Computed values

HSE06 run on SbAuNiSn (P3m1, No. 156) finished: lowest zone-centre optic mode frequency (negative when imaginary) = 76.79 cm-1
r²SCAN run on TaRh2Ga (I4/mmm, No. 139) finished: ρ(300 K) = 33.8 uOhm cm
r2SCAN+D3(BJ) run on NbTeS4 (C2/m, No. 12) finished: formation enthalpy = -0.56 eV/atom
QSGW run on zinc blende magnesium selenide (F-43m, No. 216), +0.75% (111) biaxial strain finished: theoretical band gap = 4.89 eV; vs lab value: unstrained MgSe (zincblende, F-43m): band gap 4.0 eV
BLYP run on Na2Pd3O4 (Immm, No. 71), ε_[001] = -1%, uniaxial finished: ΔE vs. the undeformed cell = 0.397 meV/atom, uniaxial stress (tension positive) = -0.976 GPa
r²SCAN run on MgScNO (P4/mmm, No. 123), P = 2.5 GPa finished: theoretical lowest direct bandgap = 1.255 eV
rVV10 run on Ag2CuAl6 (P-3m1, No. 164) finished: DOS within ~0.2 eV of EF = 0.307 states/eV per atom
PBEsol run on Pt5SiP (P4/mmm, No. 123) finished: C33 = 335.8 GPa, C44 = 17.59 GPa, polycrystalline Poisson's ratio ν (Hill average) = 0.438
HSE06 run on W2TiSi2C5 (R3m, No. 160) finished: formation enthalpy = 0.22 eV/atom
mBEEF run on NiSb2 (Pnnm) finished: cell volume per atom = 20.4 Å3/atom; vs lab value: volume 20.95 Å³/atom (diffraction)
AM05 run on TaV3Pt4 (I4/mmm, No. 139) (remark: doubtful: it includes the strain energy of another functional's geometry) finished: energy relative to the composition-weighted average of VPt and TaPt in their P4/mmm forms = 7.703 meV/atom
M06 run on InPO4 (indium orthophosphate) (Cmmm, No. 65), +5.4% [010]/[100] shear strain finished: theoretical lowest direct bandgap = 3.682 eV
PBEsol run on Ag2LuGaSe4 (I-4, No. 82) (remark: without LO-TO splitting) finished: top zone-centre optical mode = 236 cm-1
HSE06 run on Sc2MgO4 (R3m, No. 160) finished: formation enthalpy = -3.40 eV/atom
r2SCAN+rVV10 run on Pt2Rh (I4/mmm, No. 139) finished: theoretical band gap = 0.00 eV
SG4 run on TiCu3 (P4/mmm, No. 123) finished: formation enthalpy = -0.02 eV/atom